According to DFT (PBEsol), geikielite (MgTiO3) (R-3) (-1.5% uniaxial strain along [0001]) has an atomic volume of 10 A^3/atom. When unstrained MgTiO3 (R-3) is measured, the volume is 10.25 Å³/atom (diffraction). According to PET-OMat-S (machine-learned potential), intermetallic La2Cu (P-3m1) (remark: without LO-TO splitting) has a highest-frequency Γ mode without LO–TO splitting of 131 cm⁻¹.